Simulation summary

Ti3Ni4Bi4 in I-42m, at 300 K / DFT (r2SCAN) / ω at 50% κ_ph accumulation (100 nm grains) 56 cm⁻¹ / ω at 90% κ_ph accumulation (100 nm grains) 112 cm⁻¹
Cl3 Cr1 Cs1 in C2/c, at 300 K / r2SCAN+U+rVV10 / percentage ratio of third-order to harmonic forces under classical thermal sampling 25 / percent of heat-carrying phonon scattering due to four-phonon processes 17 / percentage contribution of tunneling to thermal conductivity 17
CaSn2O3 in Pnma, at 300 K / r2SCAN+rVV10 / ω at 50% κ_ph accumulation (100 nm grains) 47 cm⁻¹ / ω at 90% κ_ph accumulation (100 nm grains) 238 cm⁻¹
Nb3 Te4 in P6_3/m, at 300 K / r2SCAN+rVV10 / median v_g of heat-carrying phonons along the direction of lowest κ 1.6 km s⁻¹ / median τ_ph (heat carriers, lowest-κ direction) 24 ps
Ba1 Ni1 O5 Sm2 in Immm / r2SCAN+U / mean onsite force constant of the barium atoms 75 N/m / mean onsite force constant of the samarium atoms 248 N/m / mean onsite force constant of the nickel atoms 231 N/m / mean onsite force constant of the oxygen atoms 146 N/m
RbAuO2 in Cmcm / DFT (r2SCAN) / volume per atom 21.6 Å^3/atom; vs experimental value: volume 20.89 Å³/atom (diffraction)
As3 O9 Y1 in Cc, positive charge carriers (holes) / HSE06+SOC (remark: The holes are so heavy that they may hop rather than move in bands, which the calculation assumes) / S at carrier concentration 1e+18 cm⁻³ and T = 900 K 800 uV/K / S at carrier concentration 1e+19 cm⁻³ and T = 900 K 601 uV/K / S at carrier concentration 1e+20 cm⁻³ and T = 900 K 403 uV/K / S at carrier concentration 1e+21 cm⁻³ and T = 900 K 204 uV/K
Ag3 S2 Se2 V1 in Cmm2, free carriers (electrons) / r2SCAN+SOC (remark: The undoped crystal's own electrons and holes change the coefficient by 10 μV/K or more up to 10¹⁸ per cm³ at 600 K and up to 10²⁰ at 900 K, and the second set's often at heavier doping and lower temperature too. Those values, of which some even have their sign reversed, hang on the gap, and on giving electrons and holes the same relaxation time. r2SCAN usually makes a gap too narrow. HSE06 gives these bands a gap of 1.57 eV; The electrons are so heavy that they may hop rather than move in bands, which the calculation assumes) / max. power factor/τ (T = 300 K) 26 ×10¹⁰ W/(m K² s) / max. power factor/τ (T = 600 K) 29 ×10¹⁰ W/(m K² s) / max. power factor/τ (T = 900 K) 26 ×10¹⁰ W/(m K² s)
half-Heusler ScRhTe, at 600 K / DFT (r2SCAN) / median heat-carrier MFP 23 nm / median v_g (heat carriers) 2.5 km s⁻¹ / median lifetime of the phonons responsible for heat conduction 7.8 ps
Au2 Ba1 F8 in I-4 / DFT (r2SCAN) / Ba-projected ⟨ω_ph⟩ 92 cm⁻¹ / Au-projected ⟨ω_ph⟩ 140 cm⁻¹ / F-projected ⟨ω_ph⟩ 301 cm⁻¹
Au1 Nb1 O8 P2 in C2/m, positive charge carriers (holes) / r2SCAN+SOC (remark: The undoped crystal's own electrons and holes change the coefficient by 10 μV/K or more up to 10¹⁹ per cm³ at 900 K, and the second set's often at heavier doping and lower temperature too. Those values hang on the gap, and on giving electrons and holes the same relaxation time. r2SCAN usually makes a gap too narrow. HSE06 gives these bands a gap of 2.25 eV; The holes are so heavy that they may hop rather than move in bands, which the calculation assumes) / max. power factor/τ (T = 300 K) 5.4 ×10¹⁰ W/(m K² s) / max. power factor/τ (T = 600 K) 3.7 ×10¹⁰ W/(m K² s) / max. power factor/τ (T = 900 K) 2.9 ×10¹⁰ W/(m K² s)
Hf1 Se3 in P2_1/m, free carriers (electrons) / r2SCAN+SOC (remark: The undoped crystal's own electrons and holes change the coefficient by 10 μV/K or more up to 10¹⁹ per cm³ at 600 K and up to 10²⁰ at 900 K, and the second set's often at heavier doping and lower temperature too. Those values hang on the gap, and on giving electrons and holes the same relaxation time. r2SCAN usually makes a gap too narrow. HSE06 gives these bands a gap of 0.79 eV) / S at carrier concentration 1e+18 cm⁻³ and T = 300 K -590 uV/K / S at carrier concentration 1e+19 cm⁻³ and T = 300 K -393 uV/K / S at carrier concentration 1e+20 cm⁻³ and T = 300 K -198 uV/K / S at carrier concentration 1e+21 cm⁻³ and T = 300 K -48 uV/K
stannite-type Cu2ZnSiTe4 / r2SCAN+rVV10 / α_V/3 at 1000 K 9.7 ppm/°C / α_V/3 at 1300 K 9.8 ppm/°C
Al1 In1 Se1 Te3 Zn1 in P1 / r2SCAN+rVV10 and r2SCAN / highest thickness-shear piezoelectric coupling K² 0.7 % / largest thin-film piezoelectric coefficient e_31,f 0.13 C m⁻² / maximum piezoelectric energy-harvesting figure of merit (FOM) 0.17 GPa
Ag1 Ga1 S1 Se1 in I2_12_12_1, at 300 K / DFT (r2SCAN) / percentage ratio of third-order to harmonic forces under classical thermal sampling 22 / percent of heat-carrying phonon scattering due to four-phonon processes 26 / percentage contribution of tunneling to thermal conductivity 25
Cs2 F6 Na1 Tl1 in Fm-3m, free carriers (electrons) / r2SCAN+SOC / S at carrier concentration 1e+18 cm⁻³ and T = 900 K -609 uV/K / S at carrier concentration 1e+19 cm⁻³ and T = 900 K -411 uV/K / S at carrier concentration 1e+20 cm⁻³ and T = 900 K -220 uV/K / S at carrier concentration 1e+21 cm⁻³ and T = 900 K -69 uV/K
Sr3Sn2O7 in Cmcm, electrons / HSE06+SOC / S at carrier concentration 1e+18 cm⁻³ and T = 900 K -523 uV/K / S at carrier concentration 1e+19 cm⁻³ and T = 900 K -327 uV/K / S at carrier concentration 1e+20 cm⁻³ and T = 900 K -148 uV/K
La1 O7 Ta1 Y2 in Cmcm, at 300 K / DFT (r2SCAN) / upper cut-off frequency enclosing 50% of the integrated spectral thermal conductivity κ(ω) 62 cm⁻¹ / upper cut-off frequency enclosing 90% of the integrated spectral thermal conductivity κ(ω) 209 cm⁻¹
O3 Pb1 Ti1 in P2_1/m / DFT (r2SCAN) / formation enthalpy -2.52 eV/atom; vs experimental value: O3 Pb1 Ti1 (macedonite, P4mm): formation enthalpy -1198.7 kJ/mol (298.15 K)
O3 P1 Y3 in C2/m, free carriers (electrons) / r2SCAN+SOC / S at carrier concentration 1e+18 cm⁻³ and T = 900 K -790 uV/K / S at carrier concentration 1e+19 cm⁻³ and T = 900 K -595 uV/K / S at carrier concentration 1e+20 cm⁻³ and T = 900 K -397 uV/K / S at carrier concentration 1e+21 cm⁻³ and T = 900 K -203 uV/K
Te1 Zn1 in Cmcm, positive charge carriers (holes) / r2SCAN+SOC (remark: The undoped crystal's own electrons and holes change the coefficient by 10 μV/K or more up to 10²¹ per cm³ at 300 K, up to 10²¹ at 600 K and up to 10²¹ at 900 K, and the second set's often at heavier doping and lower temperature too. Those values hang on the overlap, and on giving electrons and holes the same relaxation time. r2SCAN can close a real gap) / S at carrier concentration 1e+18 cm⁻³ and T = 300 K 9 uV/K / S at carrier concentration 1e+19 cm⁻³ and T = 300 K 9 uV/K / S at carrier concentration 1e+20 cm⁻³ and T = 300 K 8 uV/K / S at carrier concentration 1e+21 cm⁻³ and T = 300 K 7 uV/K
rhombohedral CrBr3, at 600 K / r2SCAN+U+rVV10 / lattice heat conductivity 2.0 W m-1 K-1 / lattice contribution to thermal conductivity in the isotopically pure limit 2.0 W m-1 K-1 / κ_lat (grain size 100 nm) 1.6 W m-1 K-1 / lattice thermal diffusivity 1.3 mm²/s / volumetric specific heat at constant volume 1.53 MJ/(m³ K) / heat-capacity-weighted relative anharmonic linewidth (% of phonon frequency) 2.1
CrB-type ZrNi / DFT (r2SCAN) / ħω_p,a 4.2 eV / plasma frequency along the b axis 3.5 eV / plasma frequency ω_p along c 3.3 eV
Ag1 Er1 Pb1 in P-62m, positive charge carriers (holes) / hybrid DFT (HSE06) / S at carrier concentration 1e+18 cm⁻³ and T = 900 K -4 uV/K / S at carrier concentration 1e+19 cm⁻³ and T = 900 K -4 uV/K / S at carrier concentration 1e+20 cm⁻³ and T = 900 K 1 uV/K / S at carrier concentration 1e+21 cm⁻³ and T = 900 K 52 uV/K
O4 S1 Sn1 in P-1 / r2SCAN+rVV10 / mean onsite force constant of the tin atoms 118 N/m / mean onsite force constant of the sulfur atoms 1181 N/m / mean onsite force constant of the oxygen atoms 341 N/m
Ba3 Na1 Nb1 O6 in R-3c / DFT (r2SCAN) / formation enthalpy -2.92 eV/atom
Ba2 Nb2 O7 in Cmc2_1, at 300 K / DFT (r2SCAN) / median heat-carrier MFP 5.2 nm / median v_g (heat carriers) 2.4 km s⁻¹ / median lifetime of the phonons responsible for heat conduction 2.9 ps
herzenbergite (SnS) / r2SCAN+SOC (remark: The undoped crystal's own electrons and holes change the coefficient by 10 μV/K or more up to 10¹⁸ per cm³ at 900 K, and the second set's often at heavier doping and lower temperature too. Those values hang on the gap, and on giving electrons and holes the same relaxation time. r2SCAN usually makes a gap too narrow. HSE06 gives these bands a gap of 1.17 eV) / a-axis electrical conductivity per relaxation time σ/τ of the undoped material at 600 K 0.00024 ×10¹⁸ per Ω m s / a-axis electrical conductivity per relaxation time σ/τ of the undoped material at 900 K 0.014 ×10¹⁸ per Ω m s / intrinsic σ/τ along b at 600 K 0.00074 ×10¹⁸ per Ω m s / intrinsic σ/τ along b at 900 K 0.031 ×10¹⁸ per Ω m s / undoped electrical conductivity over relaxation time along the c axis at 600 K 0.00055 ×10¹⁸ per Ω m s / undoped electrical conductivity over relaxation time along the c axis at 900 K 0.023 ×10¹⁸ per Ω m s
Ge5Te4Se in C2/m / r2SCAN+rVV10 (remark: has imaginary modes) / largest imaginary phonon frequency -109 cm⁻¹
As2 Ca1 Zn2 in P-3m1 / DFT (r2SCAN) / largest phonon frequency in the Brillouin zone 254 cm⁻¹ / highest LO phonon frequency at Γ 249 cm⁻¹ / average phonon wavenumber 150 cm⁻¹ / Debye temperature from the mean phonon frequency 288 K / largest phonon DOS gap 0 cm⁻¹ / zero-point energy 27.9 meV atom⁻¹
La2 Mg1 O2 Se2 in P-4m2, at 600 K / DFT (r2SCAN) / percentage ratio of third-order to harmonic forces under classical thermal sampling 23 / percent of heat-carrying phonon scattering due to four-phonon processes 14 / percentage contribution of tunneling to thermal conductivity 5
O3 Pd1 S1 in P2_1/m / r2SCAN+SOC (remark: The undoped crystal's own electrons and holes change the coefficient by 10 μV/K or more up to 10¹⁹ per cm³ at 900 K, and the second set's often at heavier doping and lower temperature too. Those values hang on the gap, and on giving electrons and holes the same relaxation time. r2SCAN usually makes a gap too narrow. HSE06 gives these bands a gap of 2.38 eV) / S (undoped, τ ∝ 1/DOS, 600 K) -884 uV/K / S (undoped, τ ∝ 1/DOS, 900 K) -622 uV/K